ordered In0.5Ga0.5N (P3m1, No. 156); DFT-PBE; calculated lowest direct bandgap: 0.231 eV [experimental value: In0.5Ga0.5N (alloy, wurtzite, P63mc): band gap = 1.75 eV (film, 295 K, optical absorption)]
CaC2-type barium peroxide; HSE06@PBE; calculated lowest direct bandgap: 3.888 eV